Crystal  Space group  Case  Functional  Remark  Result  experiment
ordered Mg0.625Hg0.375  Cmmm  -  LAK  -  N(E) within ~0.2 eV of E_F 0.299 states/eV per atom  -
CoIn8  P-62m  -1.5% biaxial strain in the (0001) plane  MS-B86bl  -  N(E) within ~0.2 eV of E_F 0.476 states/eV per atom  -
Gd2HgPtAl8Ge4  C2/m  -  SevenNet-l3i5 (machine-learned potential)  without LO-TO splitting  highest phonon wavenumber at q = 0 (without LO–TO splitting) 314 cm⁻¹  -
Pb3Ni2O5  Cmmm  -  rev-vdW-DF2  -  magnetic moment per atom 0.06 Bohr magnetons per atom  -
GaAl3P3As  P3m1  -  PBEsol+D3  -  mean atomic volume 21.0 Å³ per atom  -
C6H6N4O2  P-1  -1.5% (001) biaxial strain  rVV10  -  mean atomic volume 9.0 Å³ per atom  unstrained C6H6N4O2 (P-1): volume 9.31 Å³/atom (153 K, diffraction)
TiW3S4Se4  P3m1  -  GFN1-xTB (tight binding)  doubtful: it relaxed to a cell whose proportions differ from the given one's by over 8%  mean atomic volume 17.8 Å³ per atom  -
CaCuAsF  P4/nmm  -0.5% [100] uniaxial strain  DFT-PBEsol  -  mean atomic volume 15.9 Å³ per atom  -
ZrW2CrN2  P4mm  -  RPA@r2SCAN  -  formation energy per atom -0.59 eV/atom  -
VInO3  P6_3/mmc  -  r2SCAN+rVV10  doubtful: it includes the strain energy of another functional's geometry  formation energy per atom -2.02 eV/atom  -
SrNiO3  P63mc  -1.5% biaxial strain in the (11-20) plane  PET-OMat-S (machine-learned potential)  -  E_strain 3.161 meV atom⁻¹; half-trace of the in-plane stress tensor (compression negative) -2.779 GPa  -
ordered Si0.125Ge0.875  P-4m2  -  Tersoff (force field)  -  mean atomic volume 22.3 Å³ per atom  -
TaSn2  Fddd  -  DFT-r2SCAN  -  N(E) within ~0.4 eV of E_F 0.475 states/eV per atom  -
C6H18Si2Po  C2/c  -  rVV10  -  bulk modulus K 10 GPa  -
MnCo2Ga3  P4/mmm  -  MACE-MPA-0 (machine-learned potential)  -  elastic stiffness constant C44 91.10 GPa; Poisson's ratio (Voigt–Reuss–Hill average) 0.298; polycrystalline longitudinal sound velocity 4.972 km/s; shear sound speed (polycrystalline) 2.665 km/s; Θ_D (elastic) 381.2 K  -
Mo4Ru6CoNi  Cm  -0.75% uniaxial strain along [001]  DFT-r2SCAN  -  computed VBM–CBM gap 0.00 eV  -
Zr3Ru2Pt  P4/mmm  -  DFT-PBEsol  doubtful  N(E) within ~0.2 eV of E_F 0.642 states/eV per atom  -
Na4SrCS  P-6m2  -  HSEsol  -  computed VBM–CBM gap 0.00 eV  -
NbMo  Pm-3m  -  DFT-PBEsol  -  mean atomic volume 16.3 Å³ per atom  -
NiRu7  P-6m2  -0.5% (10-10) biaxial strain  DFT-r2SCAN  -  reflectance at 589 nm 70.15 %; n(589 nm) 4.875; extinction coefficient at 589 nm 5.550; n(193 nm) 0.778; extinction coefficient at 193 nm 2.679  -
Li5MnPt6  Immm  -  HSE12  not the ground state  computed VBM–CBM gap 0.00 eV  -
Fe3Ir2Ni5  P3m1  -  MACE-MPA-0 (machine-learned potential)  -  modulus of rigidity (Hill average) 75.08 GPa; Hill-averaged Young's modulus 200.2 GPa; elastic stiffness constant C11 326.6 GPa; elastic stiffness constant C12 180.1 GPa; elastic stiffness constant C13 114.8 GPa; elastic stiffness constant C33 332.2 GPa  -
Pr2ZnSi  P4/mmm  -  SevenNet-0 (machine-learned potential)  -  bulk modulus K 53 GPa  -
WVSi4C6  P3m1  -  vdW-DF2  -  N(E) within ~0.4 eV of E_F 0.354 states/eV per atom  -
BaZnGe2O6  R-3  -  mBJ  -  computed direct gap E_g,dir 5.392 eV  -
cubic Na3SbSe4  I-43m  under 4.5 GPa pressure  DFT-PBEsol  doubtful  average ε_∞ 8.126; isotropically averaged refractive index n(λ → ∞) 2.851  -
Re3Pt12Cu  P4/mmm  -  PET-OMat-S (machine-learned potential)  -  formation energy per atom 0.01 eV/atom  -
Cs3MnO4  I-42m  -  PBEsol+U  doubtful  electron effective mass m* 2.26 m₀  -
Cd4ZnO5  R3m  -  MACE-MPA-0 (machine-learned potential)  -  bulk modulus K 93 GPa  -
HgTcF6  C2/m  [001], [010] shear strain component = +2.25%  rev-vdW-DF2  doubtful: the average over energy may be far from the value at the Fermi level itself, and can even change the other way  N(E) within ~0.2 eV of E_F 1.460 states/eV per atom  -
InGa3Al2As2Sb4  P1  P1 ordered phase, 50% dissimilar pairs  PBE0  -  computed VBM–CBM gap 1.58 eV  -
Pt2Ag3  I4/mmm  -  MACE-MPA-0 (machine-learned potential)  -  min. optical phonon freq. at Γ (imag. as negative) 48.00 cm⁻¹  -